Calculated properties

With GGA-PBE, we obtain for CaScAg2 [Fm-3m, no. 225] a mean atomic volume of 22.6 Å^3/atom.
With r²SCAN, we obtain for CaY2Cu3Si3 [P3m1] a mean atomic volume of 19.1 Å^3/atom.
Calculations on Ba2CdAs2 [Pmmn, no. 59] with r²SCAN yield a mean atomic volume of 32.9 Å^3/atom. In the lab, Ba2CdAs2 (Cmc21) shows a volume of 32.18 Å³/atom (150 K, diffraction).
With GGA-PBE, we obtain for Ni3CuAl4 [Im-3m] a mean atomic volume of 12.4 Å^3/atom.
With r²SCAN, we obtain for Ba2ScGaO5 [Cmcm, no. 63] a mean atomic volume of 15.3 Å^3/atom.
Calculations on langbeinite-type Cs2Mg2W3O12 with r²SCAN yield a mean atomic volume of 17.1 Å^3/atom. Experimentally, it has a volume of 16.94 Å³/atom (296 K, diffraction).
With optB86b-vdW, we obtain for ZrTeSe [P3m1, no. 156] a mean atomic volume of 27.6 Å^3/atom.
Calculations on β-LiPb [Pm-3m] with r²SCAN yield a mean atomic volume of 22.2 Å^3/atom. As measured, it has a volume of 21.84 Å³/atom (diffraction).
Calculations on B2 PdCu [Pm-3m, no. 221] with GGA-PBE yield a mean atomic volume of 13.7 Å^3/atom. In the lab, it shows a volume of 13.34 Å³/atom (diffraction).
Calculations on Sn2OSe [Pnma] with r²SCAN yield a mean atomic volume of 23.3 Å^3/atom.
With r²SCAN, we obtain for Y2Cu2In [P4/mbm, no. 127] a mean atomic volume of 21.1 Å^3/atom.
With r²SCAN+rVV10, we obtain for ZnInAlSe4 [R3m, no. 160] a mean atomic volume of 24.5 Å^3/atom.
Calculations on PtSbS [P213, no. 198] with r²SCAN+rVV10 yield a mean atomic volume of 20.0 Å^3/atom.
With r²SCAN, we obtain for Na3WO4Cl [P21, no. 4] a mean atomic volume of 17.1 Å^3/atom. As measured, Na3WO4Cl (P4/nmm) has a volume of 16.83 Å³/atom (293 K, diffraction).
Calculations on Nd4PO4I [Cmcm, no. 63] with r²SCAN yield a mean atomic volume of 21.7 Å^3/atom.
With r²SCAN+rVV10, we obtain for CaTe [P63/mmc] a mean atomic volume of 32.3 Å^3/atom. As measured, CaTe (Fm-3m) has a volume of 31.93 Å³/atom (diffraction).